Calculated properties

We ran PBE+U on Mn<sub>6</sub>O<sub>8</sub>Sn (No. 71) and found that its formation energy is -1.72 eV/atom.
We ran RPBE on Ba<sub>2</sub>F<sub>2</sub>Ni<sub>2</sub>OS<sub>2</sub> (No. 139) (remark: doubtful: it includes the strain energy of another functional's geometry) and found that its formation energy is -1.95 eV/atom.
When InGaSbAs (R3m) is calculated with PBE (remark: doubtful: it includes the strain energy of another functional's geometry), the formation energy is -0.13 eV/atom.
We ran PBE on Dy4MnS7 (Cm) and found that its formation energy is -2.09 eV/atom.
We ran PBEsol on TaVFe2 (P4/mmm) and found that its formation energy is -0.18 eV/atom.
We ran SevenNet-0+D3(BJ) (machine-learned potential) on InS (No. 194) and found that its formation energy is -0.60 eV/atom. Experiment gives InS (Pnnm) a formation enthalpy of -138.1 kJ/mol (298.15 K).
We ran SevenNet-l3i5 (machine-learned potential) on Pb2ZrSnO6 (Amm2) and found that its formation energy is -1.90 eV/atom.
When ordered Ga<sub>0.5</sub>Al<sub>0.5</sub>BN<sub>2</sub> (No. 38) is calculated with vdW-DF-cx, the formation energy is -1.10 eV/atom.
We ran rVV10 on MgS<sub>2</sub>Sn (No. 123) and found that its formation energy is -0.96 eV/atom.
When LaZn2 (Imma) is calculated with SevenNet-l3i5 (machine-learned potential), the formation energy is -0.38 eV/atom. When it is measured, the formation enthalpy is -0.349 eV per atom (give or take 0.061, at 298 K, by solution calorimetry in tin).
We ran r²SCAN on GaMgO<sub>4</sub>Sc (No. 160) and found that its formation energy is -2.99 eV/atom.
When Ni2In-type Co<sub>2</sub>Ge is calculated with r²SCAN (remark: doubtful: a missing or small moment may come from starting with too little spin, or none), the formation energy is 0.08 eV/atom.
We ran PBEsol on B<sub>6</sub>C<sub>6</sub>LaLu (No. 160) and found that its formation energy is -0.05 eV/atom.
When RuCoNi2Al4 (Pmmm) is calculated with rVV10 (remark: doubtful: it includes the strain energy of another functional's geometry), the formation energy is -0.64 eV/atom.
When HfN<sub>5</sub>Nb<sub>2</sub>Ti<sub>2</sub> (No. 160) is calculated with PBE, the formation energy is -1.44 eV/atom.
We ran PW91 on cubic AlSb and found that its formation energy is -0.22 eV/atom. Measurements on it find a formation enthalpy of -0.261 eV per atom.